DFT results

1. cubic PbF₂: DFT-PBE (remark: doubtful) hole mass (harmonic mean over directions) 5.384 m_e
2. zinc-blende CdTe (F-43m), +1.5% biaxial strain in the (001) plane: hybrid DFT (HSE06) theoretical band gap 1.49 eV [experiment: unstrained CdTe (cubic, F-43m): band gap = 1.44 eV (direct)]
3. Sr₂PBr (R3̄m, #166): PET-MAD-S 1.6 (machine-learned potential) volume 31.8 Å³ per atom
4. Al, +0.5% [110] uniaxial strain: DFT-PBE density of states within about 0.2 eV of the Fermi level 0.385 states/eV per atom, mean Fermi velocity 14.92 10⁵ m/s, Drude plasma energy (mean over directions) 12.44 eV, resistivity times mean free path, ρλ (mean over directions) 5.014 10⁻¹⁶ Ω m² [experiment: unstrained Al (Fm-3m): plasma energy = 12.3 eV (Drude fit to optical data), product of resistivity and mean free path = 7.6 10⁻¹⁶ Ω m² (single crystal, by Fuchs' model, residual resistivity against thickness)]
5. BaFCl (P4/nmm, #129), cell parameters taken from SrFCl: AM05 mean electron mass 0.49 electron masses
6. HfWRuC (P6̄m2, #187): DFT (r2SCAN) energy of formation -0.31 eV per atom
7. LaAlGe (P4/nmm, #129): DFT-PBEsol energy of formation -0.54 eV per atom
8. Mg₃Sb₂ (P3̄m1, #164), biaxially strained by -1.5% in the (0001) plane: DFT (r2SCAN) energy relative to the unstrained cell 4.299 meV/atom, mean in-plane stress, positive in tension -1.789 GPa
9. CsAu (Pm3̄m, #221), biaxially strained by -1.2% in the (110) plane: RPBE+D3 hole mass (harmonic mean over directions) 0.300 m_e, energy relative to the unstrained cell 0.628 meV/atom, mean in-plane stress, positive in tension -0.163 GPa
10. 2H-Si, applied [11̄00]–[112̄0] shear of +1.5%: PET-MAD-S 1.6 (machine-learned potential) energy relative to the unstrained cell 0.632 meV/atom, shear stress 0.754 GPa
11. Nowotny–Juza LiZnAs: DFT (r2SCAN) lattice constant a 5.907 Å, density 4.746 g/cm³, mean distance to the nearest neighbour 2.558 Å [experiment: a = 5.924 Å (fluorite), density = 4.58 g/cm³ (zincblende)]
12. diamond cubic Sn, at a pressure of 2 GPa: DFT (LDA) volume 32.9 Å³ per atom [experiment: Sn (Fd-3m) at ambient pressure: volume = 34.19 Å³/atom (diffraction)]